PBEsol gives SnPbGe2 (tin lead germanide) [Pmc21] ((001) in-plane biaxial strain of +0.8%) (remark: without LO-TO splitting) a top optical phonon of 216 cm⁻¹.
Experimentally, Cu3N (cubic anti-ReO3, Pm-3m) has a highest zone-centre phonon of 629.1 cm⁻¹ (film, FTIR reflectivity and transmissivity). PBEsol+D3(BJ) predicts that anti-ReO3 Cu3N ((001) in-plane biaxial strain of +1.5%) (remark: without LO-TO splitting) has a top optical phonon of 760 cm⁻¹.
HSE06 gives CuSnBi [P63mc] (remark: without LO-TO splitting) a top optical phonon of 163 cm⁻¹.
SevenNet-l3i5 (machine-learned potential) predicts that ordered Al0.4In0.6P0.8Sb0.2 [R3m] (remark: without LO-TO splitting) has a top optical phonon of 397 cm⁻¹.
Stillinger-Weber (force field) predicts that Cd3Hg2Se5 [I-4m2] (remark: without LO-TO splitting) has a top optical phonon of 255 cm⁻¹.
vdW-DF3-opt1 gives alpha-TiPt (remark: without LO-TO splitting) a top optical phonon of 255 cm⁻¹.
PBEsol gives V2GeC MAX phase (remark: without LO-TO splitting) a top optical phonon of 701 cm⁻¹.
PET-OMat-S (machine-learned potential) predicts that the Nb-Mo-Pd compound NbMo3Pd8 [C2/m] (remark: without LO-TO splitting) has a top optical phonon of 211 cm⁻¹.
HSE06 gives the Ba-Cd-Pt-Ga compound BaCdPt2Ga [I-4m2] (remark: without LO-TO splitting) a top optical phonon of 159 cm⁻¹.
PBEsol predicts that HfZrNiSi3 [Amm2] (on the lattice of HfTiNiSi3) (remark: without LO-TO splitting) has a top optical phonon of 413 cm⁻¹.
r2SCAN+D3(BJ) gives AsF4 [P1] (at 6 GPa) (remark: without LO-TO splitting) a top optical phonon of 764 cm⁻¹.
HSE06 predicts that the Hf-Zr compound HfZr2 [P6/mmm] ((0001) in-plane biaxial strain of -0.5%) (remark: without LO-TO splitting) has a top optical phonon of 154 cm⁻¹.
HSE06 predicts that LuGeS [P4/nmm] (remark: without LO-TO splitting) has a top optical phonon of 277 cm⁻¹.
PBEsol gives KCaAt3 [P63/mmc] (remark: without LO-TO splitting) a top optical phonon of 230 cm⁻¹.
PET-OMAD-S (machine-learned potential) predicts that ScGaY2N4 [Cmmm] (remark: without LO-TO splitting) has a top optical phonon of 646 cm⁻¹.
SOGGA predicts that CsNO3 [Pmmn] (remark: without LO-TO splitting) has a top optical phonon of 1424 cm⁻¹.